| Compound | Symmetry | Theory | Modulus of rigidity [GPa] | Elastic modulus [GPa] | experimental value |
|---|---|---|---|---|---|
| Cs2MgF4 | I4/mmm | r²SCAN | 19 | 48 | - |
| KNaMg2Si4O10F2 | C2/m, no. 12 | r²SCAN | 29 | 76 | - |
| Y4ZrN5 | I4/mmm | r²SCAN | 137 | 329 | - |
| Zr5Ge2Te2 | Cmce, no. 64 | r2SCAN+rVV10 | 59 | 150 | - |
| Rh3TlSnS2 | R-3m | r2SCAN+rVV10 | 63 | 160 | - |
| SrGa4O7 | C2/c | r²SCAN | 37 | 100 | - |
| Y12Cu5In | Immm | PBEsol | 25 | 66 | - |
| Ta6W5Ir | Immm, no. 71 | r2SCAN+rVV10 | 116 | 305 | - |
| La4Zn2N | Fd-3m | r²SCAN | 20 | 53 | - |
| HfTi4N5 | I4/m, no. 87 | r²SCAN | 181 | 449 | Ti0.8Hf0.2N (alloy, Fm-3m): Young's modulus 447 GPa (film, Berkovich nanoindentation) |
| HfMoC2 | R-3m, no. 166 | r²SCAN | 211 | 512 | - |
| Sc3Cu2Ga | P-3m1, no. 164 | r2SCAN+rVV10 | 45 | 117 | - |